DFT results

Formula & Symmetry & Case & experiment & Method & Remark & Result \\
\hline
Sr$_{3}$MgSe$_{4}$ & Pm$\bar{3}$m & - & - & rev-vdW-DF2 & doubtful: the cell and its end members may not have kept one structure & energy of mixing from MgSe and SrSe in the Fm-3m structure 87.37 meV/atom \\
Mg$_{3}$CdZn$_{2}$S$_{6}$ & C2 & - & - & PBEsol & - & bulk modulus 65 GPa \\
HfSn$_{3}$Ge$_{2}$Si$_{2}$O$_{16}$ & C2 & - & - & SevenNet-l3i5 (machine-learned potential) & - & shear modulus (Hill average) 48.35 GPa; Young's modulus (Hill average) 133.2 GPa; highest zone-centre vibration of the computed cell 861.1 cm⁻¹; energy of mixing from Sn2GeSiO8 and Hf2GeSiO8 in the I-4 structure -2.720 meV/atom; Poisson's ratio (Hill average) 0.378; longitudinal speed of sound in a polycrystal 6.109 km/s \\
stishovite (SiO$_{2}$) & P4$_{2}$/mnm & (110) slab, 15.0 Å film & SiO2 (amorphous): ionisation energy = 9.4 eV & PBE+D3(BJ) & - & ionization potential 7.90 eV \\
InSb & P4/mmm & - & InSb (F-43m): shear modulus = 23 GPa (isotropic average), longitudinal speed of sound = 3.8 km/s, transverse speed of sound = 1.91 km/s (293 K), Debye temperature = 202 K; InSb (sphalerite, F-43m): Poisson's ratio = 0.27; InSb (zincblende, F-43m): Young's modulus = 61.9 GPa (isotropic polycrystal average) & PET-OMAD-S (machine-learned potential) & - & shear modulus (Hill average) 9.80 GPa; Young's modulus (Hill average) 27.59 GPa; Poisson's ratio (Hill average) 0.408; longitudinal speed of sound in a polycrystal 2.904 km/s; transverse speed of sound in a polycrystal 1.142 km/s; elastic Debye temperature 129.8 K \\
L12 FeNi$_{3}$(111) surface & Pm$\bar{3}$m & 8.1 Å film & - & r2SCAN & - & largest spin moment on one atom 3.188 μB \\
Cd2HgSeTe2 & P3m1 & (11-20) surface, 9.0 Å film & - & LDA & - & calculated band gap 1.00 eV \\
rhombohedral Bi2SSeTe & R3m, #160 & two-dimensional crystal, 2-layer slab & - & HSE06@PBE & - & calculated smallest direct gap 0.852 eV \\
Al$_{4}$PAs$_{3}$ & Amm2 & neutral As vacancy (VAs) (site 2 of 2), 32-atom cell & - & r2SCAN+D3(BJ) & - & net spin moment of the cell 1 μB; largest spin moment on one atom 0.071 μB \\
Rb$_{2}$PtI$_{6}$ & Fm$\bar{3}$m & - & volume = 39.20 Å³/atom (diffraction) & PBEsol & - & volume 38.4 Å³ per atom \\
ZrMoCN & P3m1 & (11-20) surface, 6.0 Å film & - & LDA & - & work function 3.92 eV \\
Cd$_{3}$HgZnSe$_{5}$ & Cm & neutral Se vacancy (VSe) (site 6 of 6), 40-atom cell, from the pure elements & - & r2SCAN & - & formation energy 1.87 eV \\
β-H$_{2}$CdO$_{2}$ & - & In substitutional on Cd (InCd), under +1% of biaxial strain in the (0001) plane (on the ordered crystal's own axes), 1 in 6 & - & PBE & doubtful: it includes the strain energy of another functional's geometry & substitution energy 0.01 eV \\
Sn4TeS5Se2 & - & sheet & - & PBE & doubtful & density of states within about 0.4 eV of the Fermi level 0.116 states/eV per atom \\
In$_{3}$GaAl$_{2}$P$_{6}$ & P$\bar{4}$m2 & neutral native Al interstitial (Al$_\text{i}$), 24-atom cell & - & PBE & - & calculated gap between filled and empty levels 0.000 eV \\
Ta$_{2}$CuAl & Pmmm & - & - & PBE & - & lattice constant a 2.838 Å; lattice constant b 4.012 Å; lattice constant c 5.595 Å; density 11.79 g/cm³; mean distance to the nearest neighbour 2.784 Å; shortest distance between two atoms 2.771 Å \\
ScAlN2 & Cmmm & neutral Al vacancy, under +1.6% of biaxial strain in the (110) plane ({100} on the underlying cubic axes), 32-atom cell & - & LDA & - & largest spin moment on one atom 0.086 μB \\
CdSnAs$_{2}$(11$\bar{2}$0) surface & R$\bar{3}$m & 8.0 Å film & - & PBEsol & - & work function 4.68 eV \\
TiO2-II & Pbcn & (001) surface, 7.3 Å film & TiO2 (P42/mnm): ionisation energy = 7.57 eV (single crystal, (001) face, UPS work function plus XPS valence-band edge) & PBEsol & - & ionization potential 6.67 eV \\
CdCl$_{2}$ & R$\bar{3}$m & 2D sheet, 2 layers & - & LDA & - & ionization potential 8.11 eV \\
Ge$_{2}$InSbTe$_{5}$ & P3m1 & neutral In vacancy (VIn), 36-atom cell, from the pure elements & - & MACE-MPA-0 (machine-learned potential) & doubtful: it includes the strain energy of another functional's geometry & formation energy 1.16 eV \\
Nb2O5 & Pmmn & (010) surface, 12.9 Å film & Nb2O5 (phase not stated): electron affinity = 4.33 eV & PBE & - & electron affinity 4.42 eV \\
MgGe3O4 & Amm2 & - & - & rVV10 & - & volume 15.2 Å³ per atom \\
GeSiO$_{4}$(110) surface & C222$_{1}$ & 10.0 Å film & - & PBE0@PBE & - & electron affinity 3.29 eV \\
Ge$_{3}$Si$_{3}$N$_{8}$ & Pm & - & - & HSE06@PBE & - & calculated widest gap near the Fermi level 4.848 eV; calculated gap between filled and empty levels 4.848 eV \\
MgCdZr$_{2}$Ni$_{4}$In$_{2}$ & Amm2 & - & - & PET-OMat-S (machine-learned potential) & - & shear modulus (Hill average) 37.58 GPa; Young's modulus (Hill average) 100.3 GPa; highest zone-centre vibration of the computed cell 245.8 cm⁻¹ \\
CoNiSi$_{2}$(010) surface & Pmn2$_{1}$ & 5.1 Å film & - & WC & - & calculated band gap 0.00 eV \\
pyrochlore Lu$_{2}$Zr$_{2}$O$_{7}$ & - & - & - & PW91 & doubtful: it includes the strain energy of another functional's geometry & formation energy -3.52 eV per atom \\
Zr$_{2}$CN & R$\bar{3}$m & S substitutional on N (SN), 1 in 7 & - & optB88-vdW & - & density of states within about 0.4 eV of the Fermi level 0.266 states/eV per atom \\
Ga$_{5}$P$_{2}$As$_{3}$(100) surface & Imm2 & 7.9 Å film & - & MACE-MPA-0 (machine-learned potential) & - & surface energy 0.61 J/m² \\
NbMoSe$_{4}$ & Cm & 2D sheet, 1 layer & - & vdW-DF-cx & - & work function 5.59 eV \\
Cs$_{2}$AgCuO$_{2}$ & C2/m & - & - & PBE & - & formation energy -0.88 eV per atom \\